Na3YSc2O6 (space group C2/m) by DFT (r2SCAN) => atomic volume 12.4 A^3/atom
In3TaSe4 (space group I-43m) by r2SCAN+rVV10 => atomic volume 29.4 A^3/atom
CuAu-ordered Ga0.5Al0.5As (space group P-4m2) by r2SCAN+rVV10 => atomic volume 22.6 A^3/atom
Tl2YCuCl6 (space group R3) by r2SCAN+rVV10 => atomic volume 26.8 A^3/atom
KF (space group Fm-3m) by r2SCAN+rVV10 => atomic volume 18.4 A^3/atom; vs experiment: volume 19.11 Å³/atom (diffraction)
HoScCl6 (space group F222) by r2SCAN+rVV10 => atomic volume 27.9 A^3/atom
SrBe3O4 (space group P-62c) by DFT (r2SCAN) => atomic volume 10.2 A^3/atom; vs experiment: volume 10.21 Å³/atom (diffraction)
cubic pyrochlore Y2Ge2O7 by DFT (r2SCAN) => atomic volume 11.1 A^3/atom; vs experiment: Y2Ge2O7 (P41212): volume 13.02 Å³/atom (diffraction)
NaGaF4 (space group C2) by DFT (r2SCAN) => atomic volume 14.7 A^3/atom
Ba2CaAl2Si2 (space group Immm) by DFT-PBE => atomic volume 29.1 A^3/atom
AcPdAs (space group P63/mmc) by DFT (r2SCAN) => atomic volume 24.2 A^3/atom
Cs2Ru3Rh3As5 (space group Imm2) by r2SCAN+rVV10 => atomic volume 21.7 A^3/atom
NdRh2Si2 (space group I4/mmm) by DFT (r2SCAN) => atomic volume 16.9 A^3/atom; vs experiment: volume 16.48 Å³/atom (diffraction)
ScAs (space group P63/mmc) by r2SCAN+rVV10 => atomic volume 24.9 A^3/atom; vs experiment: ScAs (Fm-3m): volume 20.39 Å³/atom (diffraction)
TlBi (space group Pm-3m) by DFT (r2SCAN) => atomic volume 30.8 A^3/atom
Pd8Ag2CAs (space group P4/mmm) by DFT (r2SCAN) => atomic volume 15.2 A^3/atom
ScW3N6 (space group P63/mcm) by DFT (r2SCAN) => atomic volume 11.9 A^3/atom
Hf2ON2 (space group Iba2) by DFT (r2SCAN) => atomic volume 12.7 A^3/atom
VON (space group P4/nmm) by r2SCAN+D4 => atomic volume 11.7 A^3/atom
CsLaCu2Sb2 (space group P-3m1) by DFT (r2SCAN) => atomic volume 29.6 A^3/atom
Na2SnF6 (space group P-31m) by DFT (r2SCAN) => atomic volume 13.4 A^3/atom
Al2Te3 (space group Cc) by r2SCAN+rVV10 => atomic volume 32.0 A^3/atom
Pt2In3 (space group P-3m1) by DFT-PBE => atomic volume 20.8 A^3/atom
ThZrIr2Sb2 (space group R3m) by r2SCAN+D4 => atomic volume 23.2 A^3/atom